Calculated properties

B3PW91 predicts that cubic K2HfTeO6 (Fm-3m) (-1.2% axial strain in the [001] direction) has a calculated Eg (direct) of 4.607 eV.

DD-r2SCANH+SOC predicts that monoclinic LiYCl4 (C2/m) (-1% axial strain in the [010] direction) has a calculated Eg (direct) of 7.208 eV.

HSE predicts that rhombohedral Na3WO3F3 (R3) (+2.4% [0001] uniaxial strain, lateral dimensions fixed) has a calculated Eg (direct) of 6.353 eV.

TPSSh predicts that Ca4SeTe3 (Cmmm) has a calculated Eg (direct) of 2.196 eV.

HISS+SOC gives monoclinic Ba3MoO6 (C2/m) a calculated Eg (direct) of 4.461 eV, a mh* (harmonic average over directions) of 1.677 mₑ, an isotropic shear modulus μ (Hill approximation) of 24.12 GPa, a Hill-averaged Young's modulus of 67.19 GPa, a Poisson's ratio (Voigt–Reuss–Hill average) of 0.393 and a polycrystalline longitudinal elastic wave velocity vl of 4.756 km s⁻¹.

MGGAC gives GaAl2N2As (Cm) (on the lattice of GaAl2N2P) (remark: doubtful: the gap is so narrow that the bands may be crossed or inverted) a calculated Eg (direct) of 0.017 eV.

HISS gives orthorhombic CsH2I (Pmmn) (biaxially strained by +1.6% in the (001) plane) a calculated Eg (direct) of 5.870 eV.

GGA-PBEsol gives Mg2SSe (P-4m2) (+2.4% uniaxial strain along [001]) a calculated Eg (direct) of 2.647 eV.

HSE predicts that tetragonal Ge2N2S (I4/mmm) (remark: doubtful) has a calculated Eg (direct) of 0.591 eV.

r2SCANh gives trigonal PbClI (P3m1) (lattice parameters set to CaClI values) a calculated Eg (direct) of 3.485 eV.

r²SCAN gives monoclinic Tl3SCl (C2/m) a calculated Eg (direct) of 1.327 eV.

TM gives hexagonal RbCsY2Se4 (P-6m2) a calculated Eg (direct) of 2.634 eV.

GW (G0W0 from r2SCAN) predicts that tetragonal Cs4RbCuO2Te (P4/mmm) (under +2.25% shear between [110] and [001]) has a calculated Eg (direct) of 1.725 eV.

WC gives orthorhombic Ca3GeO (Imma) (remark: doubtful: the gap is so narrow that the bands may be crossed or inverted) a calculated Eg (direct) of 0.083 eV. Measurements on it find an optical gap of 0.8 eV (from a Tauc plot for a direct gap, at room temperature, by diffuse reflectance, on a pressed powder).

HSE gives cubic Ba4PoTe3 (Pm-3m) (biaxially strained by +2.4% in the (001) plane) a calculated Eg (direct) of 2.292 eV.

HSE predicts that orthorhombic GaAl4SbAs4 (Imm2) (at 6 GPa) has a calculated Eg (direct) of 1.350 eV.